When CsSnBrI2 perovskite (P4/mmm) (under biaxial strain of -1.5% in the (001) plane) is calculated with PET-OMAD-S (machine-learned potential), the energy relative to the unstrained cell is 2.978 meV/atom and the mean in-plane stress, positive in tension is -0.769 GPa.
When AlTaO4 (I41md) (+3% biaxial strain in the (001) plane, other dimensions held) is calculated with DFT-PBE, the hole mass (harmonic mean over directions) is 2.400 m_e, the energy relative to the unstrained cell is 24.19 meV/atom and the mean in-plane stress, positive in tension is 11.62 GPa.
We ran MACE-MPA-0 (machine-learned potential) on tetragonal Li5HfNAs2 (P4/mmm) and found that its lowest optical phonon at the zone centre (negative if imaginary) is -125.2 cm⁻¹.
We ran DFT-PBEsol on hexagonal NbMoN2 (P-6m2) and found that its bulk modulus is 357 GPa.
When tetragonal NbZr3O8 (P-4m2) is calculated with DFT-PBEsol, the density is 6.286 g/cm³, the mean distance to the nearest neighbour is 2.067 Å, the lattice constant a is 3.573 Å, the lattice constant c is 10.23 Å and the mean distance from the Nb site to its 4 nearest neighbours is 2.044 Å.
When wurtzite zinc telluride is calculated with PW91, the volume is 30 Å³/atom. Measurements on it find a volume of 27.59 Å³/atom (diffraction).
We ran DFT-PBEsol on In3P2As (Imm2) (remark: doubtful: the gap is so narrow that the bands may be inverted) and found that its hole mass (harmonic mean over directions) is 0.050 m_e.
When trigonal PbSi3C3Sn (P3m1) is calculated with rev-vdW-DF2, the density is 6.072 g/cm³, the mean distance to the nearest neighbour is 2.064 Å, the lattice constant a is 3.137 Å, the lattice constant c is 14.31 Å and the mean distance from the Pb site to its first shell of neighbours is 2.811 Å.
When monoclinic BaSrHfZrO6 (P2/m) (pressure: 2 GPa) is calculated with DFT-r2SCAN, the lattice constant a is 5.832 Å, the lattice constant b is 4.164 Å, the lattice constant c is 5.835 Å, the density is 6.921 g/cm³, the mean distance to the nearest neighbour is 2.209 Å and the shortest distance from O to its first shell of neighbours is 2.064 Å.
When trigonal TaSiC2 (P3m1) is calculated with PET-OMat-S (machine-learned potential), the volume is 12 Å³/atom.
We ran SevenNet-0 (machine-learned potential) on monoclinic IrNiGeSi (Pm) (remark: doubtful: it relaxed to a cell whose proportions differ from the given one's by over 8%) and found that its bulk modulus is 173 GPa.
When orthorhombic ordered TaGa0.5Al0.5 (Pmmm) (under biaxial strain of -0.75% in the (001) plane) is calculated with DFT-PBEsol, the volume is 16 Å³/atom.
When rhombohedral GaAlAsSb (R3m) (-2% strain applied along the [0001] axis) is calculated with PET-OMat-S (machine-learned potential), the lowest optical phonon at the zone centre (negative if imaginary) is 54.35 cm⁻¹.
When trigonal PbHgSSe (P3m1) is calculated with DFT-PBEsol, the mean electron effective mass is 0.10 m_e.
We ran r²SCAN+rVV10 on hexagonal Mo2VReS8 (P-6m2) (under biaxial strain of +2% in the (0001) plane) and found that its net magnetic moment is 0.1 μB/atom.
We ran GFN1-xTB (tight binding) on rhombohedral ordered Ge0.25Si0.75 (R3m) (under biaxial strain of +2.4% in the (0001) plane) and found that its volume is 23 Å³/atom.